DFT results

| Compound | Space group | System | Functional | Remark | Result | lab value |
|---|---|---|---|---|---|---|
| Pt$_8$Rh | I4/mmm | - | HSE06 hybrid DFT | - | cell volume per atom 15.0 Å3/atom | - |
| AlCo$_3$Cu$_3$ | Imm2 | - | PBEsol+DMFT | - | highest long-lived on-site d-electron moment in the paramagnetic (PM) phase 0.959 Bohr magnetons; max. d-shell μ$_{inst}$ 1.640 Bohr magnetons; quasiparticle mass enhancement 1/Z 2.598 | - |
| GaKS$_4$Si | I$\bar{4}$ | ordered I$\bar{4}$ structure with 100% unlike-atom pairs | HSE06 hybrid DFT | - | lattice parameter a 6.516 Å; length of lattice vector c 8.324 Å; calculated density 2.492 g/cm^3; average nearest-neighbor distance ⟨d$_{NN}$⟩ 2.292 Å | - |
| AgLu$_2$O$_6$Sc | P$\bar{1}$ | - | DFT (PBEsol) | - | electron effective mass 1.39 m_e | - |
| CuP$_4$Pd$_3$Sr$_2$ | P$\bar{4}$m2 | biaxially strained by +3% in the (001) plane | MS1 | doubtful | N(E) within ~0.2 eV of E$_F$ 0.408 states/eV per atom | - |
| As$_2$La$_4$TaTe | P2/m | - | DFT (PBEsol) | - | computed band-gap energy 0.00 eV | - |
| InMo | P4/nmm | - | DFT-LDA | doubtful | Fermi velocity averaged over the Fermi surface 4.889 10⁵ m/s | - |
| MnIrCoAl | P4222 | - | SevenNet-0 (machine-learned potential) | - | transverse acoustic velocity v$_T$ in polycrystalline form 2.293 km s⁻¹; Debye characteristic temperature from elastic data 327.4 K | - |
| CFSr | C2/m | biaxially strained by -1.5% in the (001) plane | evGW0@r2SCAN | - | computed minimum direct energy gap 6.893 eV | - |
| Al$_2$C$_6$Cl$_{10}$N$_2$S$_4$ | P$\bar{1}$ | under 0.5 GPa | HSE06+D3 | - | computed band-gap energy 1.50 eV | - |
| AlAu$_2$Zr | P6$_3$/mmc | -2.4% biaxial strain in (0001), no Poisson relaxation | DFT-LDA | - | N(E) within ~0.2 eV of E$_F$ 0.516 states/eV per atom; ΔE vs. the undeformed cell 26.52 meV per atom; half-trace of the in-plane stress tensor (compression negative) -10.62 GPa | - |
| BaLa$_2$O$_4$ | Cmcm | under uniaxial strain of +1.5% in the [100] direction | r2SCAN0 | - | computed minimum direct energy gap 5.112 eV | - |
| AsGaIn$_2$P$_2$ | Imm2 | - | HSE06@PBE | - | computed band-gap energy 1.01 eV | - |
| CuO$_3$Si | R3c | - | mBEEF | - | cell volume per atom 8.4 Å3/atom | CuO3Si (R-3): volume = 15.50 Å³/atom (diffraction) |
| B$_2$Nb | P6$_3$/mmc | - | PBEsol+DMFT | - | highest long-lived on-site d-electron moment in the paramagnetic (PM) phase 0.000 Bohr magnetons; max. d-shell μ$_{inst}$ 1.679 Bohr magnetons; quasiparticle mass enhancement 1/Z 1.062 | - |
| AgGaU | P6$_3$/mmc | - | PBEsol+D3(BJ)-ATM | - | cell volume per atom 18.0 Å3/atom | - |
| TaTi5Co2 | P-4m2 | - | EAM (force field) | - | cell volume per atom 16.3 Å3/atom | - |
| CrPt$_3$Si$_4$Y$_2$ | P$\bar{4}$m2 | - | SevenNet-l3i5 (machine-learned potential) | - | lowest ω$_{opt}$(Γ) (< 0 if imaginary) 54.74 cm^-1 | - |
| SnZr$_2$ | I4/mmm | - | OFR2 | - | N(E) within ~0.2 eV of E$_F$ 0.735 states/eV per atom; total-energy difference E − E_I4/mcm -33.84 meV per atom | - |
| GaO$_2$SbSe | P4mm | biaxially strained by -0.75% in the (001) plane | DFT (PBEsol) | - | median photon energy of the optical transitions 4.310 eV; ΔE vs. the undeformed cell 1.395 meV per atom; half-trace of the in-plane stress tensor (compression negative) -1.778 GPa | - |
| Co$_7$Sn | Fm$\bar{3}$m | under uniaxial strain of +0.8% in the [110] direction | DFT (PBEsol) | - | computed band-gap energy 0.00 eV | - |
| AlH$_5$Na$_2$ | P4/mmm | - | HSE06 hybrid DFT | - | energy at which optical absorption first reaches 10 per micrometre 5.937 eV; reflectivity at 589 nm 6.590 %; refractive index n (λ = 589 nm) 1.691; optical constant k at λ = 589 nm 0.000; refractive index n (λ = 193 nm) 2.321; optical constant k at λ = 193 nm 0.575 | - |
| MnPd$_{11}$ | Immm | biaxially strained by -1.6% in the (001) plane | DFT (PBEsol) | not the ground state | N(E) within ~0.4 eV of E$_F$ 1.440 states/eV per atom; spin polarisation near the Fermi level 9.84 %; largest local magnetic moment (spin contribution) 3.832 Bohr magnetons; ΔE vs. the undeformed cell 4.223 meV per atom; half-trace of the in-plane stress tensor (compression negative) -3.010 GPa | - |
| CrPt$_5$ | Pm | uniaxial strain ∥ [010]: +2.4%, transverse dimensions constant | DFT (PBEsol) | - | average nearest-neighbor distance ⟨d$_{NN}$⟩ 2.677 Å; minimum first-shell distance around Pt 2.630 Å; largest Pt–ligand distance in the first coordination shell 2.892 Å | - |
| CdI2 | R-3m | - | GW (G₀W₀@r2SCAN) | - | computed band-gap energy 3.65 eV | CdI2 (phase not stated): band gap = 3.48 eV |
| KBiHfTiO6 | F-43m | - | DFT-LDA | doubtful | harmonic average of the effective mass of holes over crystal directions 1.442 m_e | - |
| O$_{19}$Ta$_7$Y | P$\bar{6}$c2 | biaxially strained by +1.5% in the (0001) plane | CAM-B3LYP | - | computed minimum direct energy gap 7.871 eV | - |
| C$_7$Ge$_8$Sn | P3m1 | - | r2SCAN+rVV10 | - | formation energy from the elements 0.73 eV per atom | - |
| CdI2-type FeBr2 | P-3m1 | spins up-up-down | r2SCAN+rVV10 | - | computed band-gap energy 0.00 eV | - |
| C$_4$TaTi$_2$V$_3$ | P$\bar{3}$m1 | under 4 GPa | HSE06 hybrid DFT | - | cell volume per atom 11.3 Å3/atom | - |
| Ag$_3$TiZr$_2$ | P4/mmm | - | WC | doubtful | net magnetization 0.15 μB/atom | - |
| CLu$_5$Se$_4$ | I4/m | - | r2SCAN meta-GGA | - | Debye characteristic temperature from elastic data 280.9 K | - |